We ran GGA-PBE on tantalum incorporated on the titanium sublattice (site 1 of 2) in Pt2Ti2GeSi (space group P-4m2, No. 115) (25% Ta-doped, under -0.75% (001) epitaxial strain) (remark: doubtful) and found that its total spin moment m_s of the cell is 0.248 μB and its maximum site-projected spin moment is 0.066 μB. We ran r²SCAN on a zinc-blende InP(110) slab (t_film = 16.6 Å) and found that its ionization energy is 5.40 eV. In experiments on the (110) surface of InP (F-43m), the ionisation energy is 5.69 eV ((110) face, photoelectric threshold). When Sn6Ge3Si5 (space group P1, No. 1) is calculated with r²SCAN, the unit-cell parameter a is 4.210 angstrom, the b is 9.489 angstrom and the c lattice constant is 10.25 angstrom. We ran AM05 on the neutral titanium vacancy in ReTiSi (space group P-62m, No. 189) (27-atom simulation cell, with respect to the elemental phases) (remark: doubtful: it includes the strain energy of another functional's geometry) and found that its energy of formation is 4.97 eV. We ran GGA-PBEsol on Cd6Se3Te2S (space group Cm, No. 8) and found that its harmonic average of the effective mass of holes over crystal directions is 0.165 m0 and its energy relative to the composition-weighted average of Cd2SeTe and Cd2SeS in their R3m forms is -1.159 meV/atom. When the neutral strontium vacancy in tausonite (TiSrO3) (40-atom simulation cell, with respect to the elemental phases) is calculated with optB86b-vdW (remark: doubtful: it includes the strain energy of another functional's geometry), the energy of formation is 8.98 eV. When CrZrTi3N5 (space group Cm, No. 8) is calculated with LAK (remark: doubtful: it includes the strain energy of another functional's geometry), the energy relative to the composition-weighted average of Ti3Cr2N5 and Ti3Zr2N5 in their C2/m forms is 24.86 meV/atom. We ran AM05 on a neutral hafnium-on-niobium antisite in AlNbHfC (space group P-3m1, No. 164) (32-atom simulation cell, with respect to the elemental phases) (remark: doubtful: it includes the strain energy of another functional's geometry) and found that its energy of formation is -0.43 eV.